Calculated properties

DFT-PBEsol run on MgCd₂S₃ [P3m1, #156] finished: minimum optical phonon frequency ω_min at the Γ point (imaginary modes negative) = 27.69 cm⁻¹
DFT-r2SCAN run on SrRhO₃ [Imma, #74] finished: volume = 12 A^3/atom
DFT-PBEsol run on SrRuIrAs2 [I-4m2] finished: density of states within about 0.2 eV of the Fermi energy = 0.388 states/eV per atom, VRH shear modulus G = 38.90 GPa, Hill Young's modulus EH = 102.4 GPa, C11 = 202.8 GPa, C12 = 83.83 GPa, C13 = 58.79 GPa
DFT-PBEsol run on ordered Sc₀.₅In₀.₅N [P-4m2, #115] (remark: without LO-TO splitting) finished: maximum zone-center phonon frequency (no LO-TO splitting) = 589 cm⁻¹
r2SCAN50 run on ordered Cd₀.₆Hg₀.₄S₀.₈Te₀.₂ [Imm2, #44], at 4 GPa finished: calculated smallest valence-to-conduction band gap at the same k-point = 3.147 eV
N12 run on Ba2Tl2O5 [Ima2], +2.4% biaxial strain in the (001) plane (remark: without LO-TO splitting) finished: maximum zone-center phonon frequency (no LO-TO splitting) = 527 cm⁻¹
BLYP run on ordered PbGe₀.₂₅Sn₀.₇₅ [P-43m, #215] finished: Poisson's ratio (Voigt–Reuss–Hill average) = 0.310, longitudinal acoustic velocity (polycrystalline average) = 2.558 km/s, aggregate shear-wave velocity VS = 1.343 km/s, ΘD (elastic) = 128.6 K
PET-OMat-S (machine-learned potential) run on β-HgS finished: volume = 27 A^3/atom; vs experimental value: volume 25.05 Å³/atom (diffraction)
rev-vdW-DF2 run on RbPBr₆ [C2/m, #12] finished: volume = 33 A^3/atom
DFT-PBEsol run on Ca2CdTe2S [Immm], on the lattice of Ca2MgTe2S (remark: without LO-TO splitting) finished: maximum zone-center phonon frequency (no LO-TO splitting) = 244 cm⁻¹
DFT-r2SCAN run on Al₂Se₅ [I4/m, #87], -1% biaxial strain in the (001) plane (remark: without LO-TO splitting) finished: maximum zone-center phonon frequency (no LO-TO splitting) = 415 cm⁻¹
DFT-HSE06 run on ordered In₀.₆₂₅Al₀.₃₇₅P [Cm, #8] (remark: without LO-TO splitting) finished: maximum zone-center phonon frequency (no LO-TO splitting) = 438 cm⁻¹
MACE-MPA-0 (machine-learned potential) run on ordered Si₀.₅Ge₀.₁₂₅Sn₀.₃₇₅ [Pmm2, #25], -0.8% biaxial strain in the (010) plane finished: minimum optical phonon frequency ω_min at the Γ point (imaginary modes negative) = 63.52 cm⁻¹
PET-OMat-S (machine-learned potential) run on CdZn3Se2Te2 [R3m], +2.25% uniaxial strain along [11-20], other dimensions held finished: E_strain = 3.125 meV per atom, uniaxial stress (tension positive) = 1.556 GPa
MS-B86bl run on PtSe [R3m, #160], +1% biaxial strain in the (0001) plane finished: density of states within about 0.2 eV of the Fermi energy = 0.474 states/eV per atom
DFT-r2SCAN run on Sc3SbGa4O12 [P2] finished: calculated bandgap = 3.0 eV